DFT results

Q: What does DFT (PBEsol) give for the Co_Fe defect in Heusler AlFe2Mn (1 in 16) (remark: not the ground state)?
A: The a is 5.602 angstrom, the mean distance between the dopant and its 8 nearest neighbours is 2.428 angstrom and the relative change in mean atomic volume is 0.101 %.

Task: estimate the PBEsol+D3 result for the (010) face of In3PAsSb (Cm) (8.7 Å film).
Answer: VBM depth below vacuum 4.91 eV

Q: What does DFT-LDA give for the (010) surface of K2AgTaS4 (Fddd) (6.8 Å film)?
A: The electron affinity (EA) is 2.74 eV.

Task: estimate the r2SCAN meta-GGA result for the N_O defect (site 4 of 8) in ordered Hf0.25Zr0.25Ti0.5O2 (Pmm2) (1 in 16).
Answer: total spin moment m_s of the cell 1 μB and largest atomic spin magnetic moment 0.629 μB

Q: What does DFT (PBE) give for the H_i^0 defect in Si2CO6 (C2) (36-atom cell)?
A: The theoretical largest spacing between adjacent energy levels near the Fermi level is 2.878 eV and the theoretical highest occupied to lowest unoccupied eigenvalue gap is 1.858 eV.

Q: What does r2SCAN meta-GGA give for ReCaSrBaS6 (I-4) (remark: doubtful: the average over energy may be far from the value at the Fermi level itself, and can even change the other way)?
A: The D(E) averaged from about 0.4 eV below to about 0.4 eV above E_F is 0.434 states/eV per atom.

Q: What does DFT-LDA give for a nanosheet of SnCuO2 (P4mm) (1 layer) (remark: doubtful)?
A: The D(E) averaged from about 0.2 eV below to about 0.2 eV above E_F is 0.244 states/eV per atom.

Q: What does DFT (PBEsol) give for YbH2 (Pnma)?
A: The a is 5.625 angstrom, the length of lattice vector b is 3.481 angstrom, the cell parameter along the c axis is 6.558 angstrom, the calculated density is 9.057 g/cm^3, the average distance from each atom to its closest neighbor is 2.233 angstrom and the smallest interatomic separation is 2.172 angstrom.
As measured, YbH2 (Pnma) has a = 5.871, b = 3.561, c = 6.763 Å (diffraction, on the paper's own axes) and a density of 8.09 g/cm³ (orthorhombic).